DFT results

At the MACE-MPA-0 (machine-learned potential) level, TaRuIrCo in Pmmm shows a volume of 14.1 Å³/atom. According to r2SCAN+rVV10, CdZnO2 in P-4m2 has a volume of 13.7 Å³/atom. According to PBEsol, Mn3Ni2AgP3 in Amm2 has a volume of 12.0 Å³/atom. At the MACE-MPA-0 (machine-learned potential) level, Ta4WC5 in R-3m (-0.75% (0001) biaxial strain) shows a volume of 11.0 Å³/atom. According to r2SCAN, Nb in Im-3m has a volume of 18.3 Å³/atom. As measured, it has a volume of 18.56 Å³/atom (diffraction). According to PBE+D3(BJ), BiSbSTe2 in R3m has a volume of 29.5 Å³/atom. At the r2SCAN level, hcp Re in P63/mmc (+1.5% (0001) biaxial strain) shows a volume of 15.0 Å³/atom. As measured, unstrained Re (P63/mmc) has a volume of 14.71 Å³/atom (diffraction). At the PET-MAD-S 1.6 (machine-learned potential) level, ScAgC2 in P4/nmm shows a volume of 12.9 Å³/atom. At the PBE+D4 level, Ga2Al2N3As in P3m1 (-1% uniaxial strain parallel to [11-20]) shows a volume of 13.2 Å³/atom. At the r2SCAN+rVV10 level, ordered HfS1.5Te0.5 in P3m1 shows a volume of 24.0 Å³/atom. At the GFN1-xTB (tight binding) level, zinc-blende BP in F-43m (-4.5% uniaxial strain along [111]) shows a volume of 11.6 Å³/atom. As measured, unstrained BP (F-43m) has a volume of 11.68 Å³/atom (diffraction). According to PBEsol, Ni4TiSnO8 in F-43m (remark: not the ground state) has a volume of 10.5 Å³/atom. At the LDA level, CsPbI2Br in Pmmm (initialized in the P21/m phase) shows a volume of 41.4 Å³/atom. As measured, CsPbI2Br (P21/m) has a volume of 48.16 Å³/atom (295 K, diffraction). At the LDA level, CdI2-type MgI2 shows a volume of 32.1 Å³/atom. Experiment gives it a volume of 34.18 Å³/atom (150 K, diffraction). At the MACE-MPA-0 (machine-learned potential) level, InNbO4 in Cmmm shows a volume of 13.0 Å³/atom. In the lab, InNbO4 (P2/c) shows a volume of 11.96 Å³/atom (diffraction). At the PBEsol level, Ta3AlC2 MAX phase (+1.5% (10-10) biaxial strain) shows a volume of 13.4 Å³/atom. When unstrained Ta3AlC2 (P63/mmc) is measured, the volume is 13.32 Å³/atom (293 K, diffraction). According to revPBE, PtCoNi2Si4 in Pm has a volume of 13.1 Å³/atom. At the PET-OMAD-S (machine-learned potential) level, Y2Sc2GaN5 in R3m shows a volume of 12.0 Å³/atom. At the PBEsol level, TiIrO4 in Cmmm (-2% uniaxial strain parallel to [001]) shows a volume of 10.4 Å³/atom. According to LDA, PbMg4S5 in I4/mmm has a volume of 19.1 Å³/atom. At the r2SCAN level, BiAlO3 in R3m (+1.5% (0001) biaxial strain) shows a volume of 11.5 Å³/atom. At the MACE-MPA-0 (machine-learned potential) level, Mn2Fe2Co10NiPd in I4/mmm (-1% (001) biaxial strain) shows a volume of 11.5 Å³/atom. According to SevenNet-l3i5 (machine-learned potential), ordered GeS0.25Te0.75 in Pm has a volume of 27.1 Å³/atom. According to PBE, Ba2Ge in Pnma (+2% uniaxial strain parallel to [100]) has a volume of 40.2 Å³/atom. When unstrained Ba2Ge (Pnma) is measured, the volume is 38.42 Å³/atom (diffraction).